Simulation summary

formula & space group & case & theory & remark & result & experimental value \\
\hline
W$_{2}$CoPt & I4/mmm & (100) surface, 9.4 Å thick film & HSE06 hybrid DFT & - & WF 4.54 eV & - \\
B$_{2}$CS & I$\bar{4}$2d & (110) surface, 7.3 Å thick film & r2SCAN meta-GGA & - & ionization potential 5.18 eV & - \\
ordered In$_{0.5}$Ga$_{0.25}$Al$_{0.25}$Sb & Pm & neutral vacancy on the Sb sublattice (VSb) (site 7 of 8), 32-atom supercell, referenced to the pure elements & PET-OMAD-S+D3(BJ) (machine-learned potential) & - & ΔE$_{f}$ 1.98 eV & - \\
Y2C3N6 & R-3c & In substituting for Y, 1 in 8 & PET-OMat-S (machine-learned potential) & - & substitutional energy 5.01 eV & - \\
VNiGe & P2$_{1}$/m & (100) surface, 10.9 Å thick film & HSE06 hybrid DFT & - & density of states N(E) averaged over approximately E$_{F}$ ± 0.2 eV 0.452 states/eV per atom & - \\
ordered Ga$_{0.375}$Al$_{0.625}$As & Pmm2 & Sn substituting for Ga (SnGa) (site 2 of 2), substituted fraction x = 1/6 & GGA-PBEsol & - & calculated largest eigenvalue gap in the neighborhood of the Fermi level 0.955 eV; calculated HOMO-LUMO energy gap ΔE$_{HL}$ 0.000 eV & - \\
ScNi8P2 & C2/m & (001) surface, 20.2 Å film & HSE06 hybrid DFT & - & calculated bandgap energy 0.00 eV & - \\
ordered In$_{0.25}$Ga$_{0.75}$N & R3m & Ge substituting for In (GeIn), substituted fraction x = 1/4 & HSE06 hybrid DFT & - & calculated largest eigenvalue gap in the neighborhood of the Fermi level 1.910 eV; calculated HOMO-LUMO energy gap ΔE$_{HL}$ 0.000 eV & In0.25Ga0.75N (alloy, P63mc): band gap 2.55 eV (film, 105 nm, 295 K, optical transmission) \\
Sc$_{4}$Zr & I4/m & (110) surface, 15.2 Å thick film & HSE06 hybrid DFT & - & density of states N(E) averaged over approximately E$_{F}$ ± 0.2 eV 0.922 states/eV per atom & - \\
KCuTe & P$\bar{6}$m2 & (11$\bar{2}$0) surface, 11.0 Å thick film & GGA-PBEsol & - & γ$_{surf}$ 0.40 J/m^2 & - \\
SrGeN$_{2}$ & I$\bar{4}$2d & - & r2SCAN meta-GGA & - & average electron effective mass 0.30 m0 & - \\
NbMo$_{3}$SSe$_{7}$ & P3m1 & neutral vacancy on the Mo sublattice (VMo) (site 2 of 3), 36-atom supercell, referenced to the pure elements & HSE06 hybrid DFT & doubtful: it includes the strain energy of another functional's geometry & ΔE$_{f}$ 6.22 eV & - \\
epsilon-Fe$_{3}$C & - & neutral O interstitial (O$_{\mathrm{i}}$), 24-atom host supercell & HSE06 hybrid DFT & - & density of states N(E) averaged over approximately E$_{F}$ ± 0.4 eV 0.325 states/eV per atom; electron spin polarization in an energy window around E$_{F}$ -41.53 %; total spin magnetic moment of the cell 47.57 μB; largest local magnetic moment (spin contribution) 2.864 μB & - \\
Cd$_{2}$HgS$_{3}$ & P6$_{3}$mc & Sb substituting for Cd (SbCd) (site 2 of 2), substituted fraction x = 1/12 & r2SCAN meta-GGA & - & a 4.202 Å; c 20.48 Å; average distance from the dopant site to its 4 nearest neighbors 2.700 Å; volumetric strain based on volume per atom 1.857 % & - \\
Ca$_{5}$MgTe$_{4}$S$_{2}$ & C2/m & - & r²SCAN+D3(BJ) & doubtful: it includes the strain energy of another functional's geometry & enthalpy of mixing ΔH$_{mix}$ from the C2/m end members Ca$_{5}$MgS$_{6}$ and Ca$_{5}$MgTe$_{6}$ 54.25 meV per atom & - \\
MoCr & - & (010)-cut slab, roughly 11 Å in thickness, a {110} face of the cubic parent, outermost chromium substituted with tantalum & LDA (VWN) & - & density of states N(E) averaged over approximately E$_{F}$ ± 0.2 eV 0.873 states/eV per atom & - \\
RuWO$_{5}$ & Amm2 & (110) surface, 4.0 Å thick film & r2SCAN meta-GGA & doubtful: a missing or small moment may come from starting with too little spin, or none & ionization potential 7.02 eV & - \\
TaSn$_{2}$ & P6$_{2}$22 & (0001) surface, 4.9 Å thick film & HSE06 hybrid DFT & - & WF 4.15 eV & - \\
Y$_{2}$ZrP$_{3}$ & I4/mmm & (100) surface, 3.9 Å thick film & PET-OMat-S (machine-learned potential) & - & γ$_{surf}$ 1.29 J/m^2 & - \\
InAu$_{3}$Sn$_{3}$ & R$\bar{3}$ & (0001) surface, 11.9 Å thick film & r2SCAN meta-GGA & - & γ$_{surf}$ 0.38 J/m^2 & - \\
MgZr$_{2}$Ir$_{3}$ & P4/mmm & Ni substituting for Ir (NiIr) (next to 6 Ir, 4 Mg and 4 Zr), substituted fraction x = 1/12 & GGA-PBEsol & - & density of states N(E) averaged over approximately E$_{F}$ ± 0.4 eV 0.555 states/eV per atom & - \\
LaNiGeN & P4/nmm & (100) surface, 3.8 Å thick film & HSE06 hybrid DFT & - & WF 2.80 eV & - \\
Zr2MoRh & Fm-3m & (110) surface, 6.9 Å film & r2SCAN meta-GGA & - & mean distance to the closest neighbouring atom 2.791 Å; slab thickness between the outermost nuclei 4.618 Å; shortest interatomic distance 2.714 Å & - \\
WRu$_{3}$ & I4/mmm & (100) surface, 7.6 Å thick film & optB88-vdW & - & density of states N(E) averaged over approximately E$_{F}$ ± 0.2 eV 1.214 states/eV per atom & - \\